Calculated properties

β-RuP4 in P-1, on the r2SCAN structure | B3LYP | calculated band gap Eg: 2.4 eV [observed: band gap 0.64 eV (h, triclinic, powder, 400 to 550 K, thermal gap, twice the resistivity activation energy, resistivity vs temperature)]
BaIn2O4 in P21/c, on the r2SCAN structure | G0W0 from r²SCAN, plus r²SCAN's shift by spin-orbit coupling | calculated band gap Eg: 3.1 eV [observed: band gap 2.8 eV (monoclinic, powder, diffuse reflectance)]
Cs1 Hg1 Se3 Y1 in Cmcm, No. 63 | r²SCAN0 | calculated band gap Eg: 3.3 eV [observed: band gap 2.54 eV (orthorhombic, single crystal, (001) face, measured on (001) crystal face)]
Sr2(VO)3(SeO3)5 in Pnma | SCAN | calculated band gap Eg: 2.0 eV
Ge1 In2 Na2 S6 in Cc, No. 9 | vdW-DF3-opt2 | calculated band gap Eg: 2.1 eV [observed: band gap 3.17 eV (powder, 298 K, UV-vis diffuse reflectance)]
BaTm2ZnO5 in Pnma | r²SCANh (remark: 4f levels left out) | calculated band gap Eg: 4.5 eV
berthierite (FeSb2S4) | r2SCAN | calculated band gap Eg: 0.6 eV
BeI2 in I41/acd | PBE (remark: it relaxed far from the starting structure) | calculated band gap Eg: 4.2 eV
wurtzite AlN in P63mc | BLYP | calculated band gap Eg: 4.2 eV [observed: band gap 6.2 eV (wurtzite, 298 K)]
wurtzite MgTe in P63mc, on the r2SCAN+rVV10 structure | LC-ωPBE | calculated band gap Eg: 7.9 eV [observed: band gap 3.49 eV (β, wurtzite, direct)]
chromous fluoride in P21/c, No. 14 | r2SCAN | calculated band gap Eg: 1.4 eV
Ba2 O18 Te3 V4 in C2/c, No. 15, using the r²SCAN-relaxed structure | DD-RSH-CAM with spin-orbit coupling | calculated band gap Eg: 5.6 eV
ferrosilite (iron(II) metasilicate) in Pbca, No. 61 | HSE06+D3 (remark: D3 may have made this false) | calculated band gap Eg: 3.3 eV
KIn(TeO3)2 in Pnma, on the r2SCAN structure | PBE0 | calculated band gap Eg: 4.8 eV
SrFe2As2 in I4/mmm | r²SCAN0 | calculated band gap Eg: 1.3 eV
calcium diiodide in P-3m1, No. 164, r2SCAN+rVV10 optimized structure | CAM-B3LYP | calculated band gap Eg: 7.4 eV [observed: band gap 6.0 eV]